DFT results

Within BLYP, C15 LuFe₂ is found to have a volume per atom of 16 Å³/atom.
Experiment gives Cu3N (Pm-3m) a volume of 13.87 Å³/atom (diffraction). cubic Cu₃N was studied in HSE06, where its volume per atom equals 14 Å³/atom.
Within PBE+D3, orthorhombic EuCdGeS₄ [Ama2, orthorhombic] is found to have a volume per atom of 23 Å³/atom.
SrHI3O9 [P21/c] was studied in PBE, where its volume per atom equals 16 Å³/atom.
Experiment gives NbO2 (I41/a) a volume of 11.59 Å³/atom (diffraction). body-centered tetragonal NbO₂ [I4₁/a, tetragonal] was studied in HSE06, where its volume per atom equals 12 Å³/atom.
In the lab, PbS (Fm-3m) shows a volume of 25.91 Å³/atom (150 K, diffraction). Within HSEsol, B1 PbS is found to have a volume per atom of 26 Å³/atom.
Experimentally, Fe7C3 (Pnma) has a volume of 9.31 Å³/atom (diffraction). o-Fe₇C₃ [Pnma, orthorhombic] was studied in r2SCAN+rVV10, where its volume per atom equals 9 Å³/atom.
Measurements on YTaO4 (P2/c) find a volume of 12.25 Å³/atom (diffraction). Within RPBE, M'-type YTaO₄ is found to have a volume per atom of 13 Å³/atom.